orthorhombic HfCoCuAl (space group Pmm2) / PBEsol / atomic volume: 14.1 Å3/atom
hexagonal ZrAgIn (space group P6_3/mmc) / PBEsol / atomic volume: 19.8 Å3/atom
cubic ZrRuFeGe (space group F-43m) / SevenNet-0 (machine-learned potential) / atomic volume: 14.8 Å3/atom
ZrGeO4 (space group I41/a), +0.75% biaxial strain in the (001) plane / HSE06 / atomic volume: 10.5 Å3/atom [experimental value: unstrained ZrGeO4 (I41/a): volume = 10.41 Å³/atom (diffraction)]
tetragonal Fe3Si4 (space group I4/mmm) / r2SCAN / atomic volume: 10.8 Å3/atom
hexagonal Li2Ca2SbBi (space group P-6m2) / PBEsol / atomic volume: 24.6 Å3/atom
orthorhombic Mg4STe3 (space group Amm2) / PBEsol / atomic volume: 30.3 Å3/atom
InGe2SbSe5 (space group P3m1) / rVV10 / atomic volume: 26.3 Å3/atom
AlAs, -1.5% isotropic strain within the (001) plane / r2SCAN / atomic volume: 22.5 Å3/atom [experimental value: unstrained AlAs (F-43m): volume = 22.67 Å³/atom (diffraction)]
monoclinic Ag2CuAl3 (space group Pm) / HSE06 / atomic volume: 15.8 Å3/atom
rhombohedral CaRuPb2O6 (space group R-3) / PBEsol / atomic volume: 13.5 Å3/atom
rhombohedral Zn2AlGa3O8 (space group R-3m) / r2SCAN / atomic volume: 10.1 Å3/atom
rock-salt MgSe / PBEsol / atomic volume: 20.2 Å3/atom
monoclinic K2AuCuS2 (space group C2/m) / r2SCAN / atomic volume: 28.9 Å3/atom
tetragonal Sc2IrAg (space group P4/mmm) / r2SCAN / atomic volume: 17.9 Å3/atom
monoclinic Si2SSe3 (space group C2) / PBEsol / atomic volume: 24.5 Å3/atom
hexagonal LiBaBi (space group P-6m2) / PET-MAD-S 1.6 (machine-learned potential) / atomic volume: 33.8 Å3/atom
tetragonal Hf4PtPd (space group P4/mmm) / rMS-RPBEl / atomic volume: 19.1 Å3/atom
Pd5Cu (space group P4/mmm) / r2SCAN / atomic volume: 14.4 Å3/atom
Ti4C3N (space group Cmmm) / PBEsol / atomic volume: 9.7 Å3/atom
cubic CaZn3Se4 (space group P-43m) / PBEsol / atomic volume: 25.2 Å3/atom
tetragonal Sn4GeS5 (space group I4) / SevenNet-l3i5 (machine-learned potential) / atomic volume: 24.5 Å3/atom
KMgPCl6 (space group P312), +2.4% biaxial strain in the (10-10) plane / LDA / atomic volume: 26.0 Å3/atom
orthorhombic Al3GaP2As2 (space group Amm2), uniaxially strained by +0.8% along [100] / GFN1-xTB (tight binding) / atomic volume: 21.9 Å3/atom
rhombohedral CaMgTi2O6 (space group R3) / HSE06 / atomic volume: 11.0 Å3/atom
monoclinic Sc2SiSe (space group C2/m) / r2SCAN / atomic volume: 20.6 Å3/atom
hexagonal ZrTiB4 (space group P6/mmm), 1:1 superlattice / LDA / atomic volume: 9.0 Å3/atom
orthorhombic RbH2SI (space group Pmma) / r2SCAN+SOC / atomic volume: 33.3 Å3/atom
tetragonal Mg2YSi2 (space group P4/mmm), +1.6% isotropic strain within the (001) plane / r2SCAN / atomic volume: 20.7 Å3/atom
hexagonal Re2N (space group P6_3/mmc) / r2SCAN / atomic volume: 11.4 Å3/atom
tetragonal Ag2LaInSi (space group I4mm) / optB88-vdW / atomic volume: 22.4 Å3/atom
monoclinic Pb4Cd2Se3S3 (space group C2) / SevenNet-0 (machine-learned potential) / atomic volume: 26.4 Å3/atom